GGA-PBE run on TaNbVN3 [Pm], +1.2% equibiaxial strain in (100) finished: D(E) averaged from about 0.4 eV below to about 0.4 eV above EF = 0.142 states/eV per atom, elastic strain energy = 6.300 meV atom⁻¹, average in-plane stress (σxx + σyy)/2 (tensile > 0) = 8.383 GPa
GGA-PBEsol run on Ni4Bi3Sb [P-3m1], P-3m1-type order, 50% pairs of dissimilar atoms finished: D(E) averaged from about 0.4 eV below to about 0.4 eV above EF = 0.600 states/eV per atom, ΔE relative to the P-6m2 configuration = -0.040 meV atom⁻¹
GGA-PBEsol run on hP12-tungsten diboride, -2.4% equibiaxial strain in (10-10) finished: D(E) averaged from about 0.4 eV below to about 0.4 eV above EF = 0.252 states/eV per atom
GGA-PBEsol run on ZrTi2N3 [C2/m], Immm-type ordering finished: D(E) averaged from about 0.4 eV below to about 0.4 eV above EF = 0.416 states/eV per atom
GGA-PBE run on CaZr4O8 [R-3m] finished: D(E) averaged from about 0.4 eV below to about 0.4 eV above EF = 0.321 states/eV per atom
RPBE run on Sn2GeSi [Cm] finished: D(E) averaged from about 0.4 eV below to about 0.4 eV above EF = 0.062 states/eV per atom
RPBE run on Sr3LaSi8 [R32] finished: D(E) averaged from about 0.4 eV below to about 0.4 eV above EF = 0.355 states/eV per atom
GGA-PBEsol run on MoPt2Si3 [Pmc21], +2% biaxial strain in the (001) plane, other dimensions held finished: D(E) averaged from about 0.4 eV below to about 0.4 eV above EF = 0.220 states/eV per atom, elastic strain energy = 17.49 meV atom⁻¹, average in-plane stress (σxx + σyy)/2 (tensile > 0) = 9.133 GPa
AM05 run on NbMoCSi [Pmn2_1] finished: D(E) averaged from about 0.4 eV below to about 0.4 eV above EF = 0.568 states/eV per atom, energy difference ΔE with respect to the P3m1 arrangement having 14% dissimilar-atom pairs = -3.036 meV atom⁻¹
GGA-PBE run on Pt4Ni4Pd3Si5 [Pm], +2.25% shear deformation between [010] and [001] finished: D(E) averaged from about 0.4 eV below to about 0.4 eV above EF = 0.495 states/eV per atom
GGA-PBE run on W3MoGe2Si6 [C2/m], -3% equibiaxial strain in (100), other strain components zero finished: D(E) averaged from about 0.4 eV below to about 0.4 eV above EF = 0.155 states/eV per atom, elastic strain energy = 45.09 meV atom⁻¹, average in-plane stress (σxx + σyy)/2 (tensile > 0) = -18.26 GPa
SCAN run on Fe2OS [C2/m] finished: D(E) averaged from about 0.4 eV below to about 0.4 eV above EF = 0.336 states/eV per atom, largest atomic spin magnetic moment = 3.304 μB
DFT-LDA run on Ni3Sb2PBr [C2], ε_[100] = +1.5%, uniaxial finished: D(E) averaged from about 0.4 eV below to about 0.4 eV above EF = 0.526 states/eV per atom
r²SCAN run on Ti3CN2 [Fmmm] finished: D(E) averaged from about 0.4 eV below to about 0.4 eV above EF = 0.330 states/eV per atom, ΔE relative to the Cmmm configuration = 1.287 meV atom⁻¹
rev-vdW-DF2 run on TiMo2ReSe8 [P-6m2] (remark: doubtful) finished: D(E) averaged from about 0.4 eV below to about 0.4 eV above EF = 0.341 states/eV per atom
LDA (VWN) run on ZrFe6Ge6 [P6/mmm], +1.2% equibiaxial strain in (11-20) finished: D(E) averaged from about 0.4 eV below to about 0.4 eV above EF = 0.997 states/eV per atom, spin polarization near the Fermi level = -27.27 %, largest atomic spin magnetic moment = 1.799 μB [expt.: unstrained ZrFe6Ge6 (P6/mmm): ordered moment 1.96 μB (for Fe, 2 K, powder neutron diffraction)]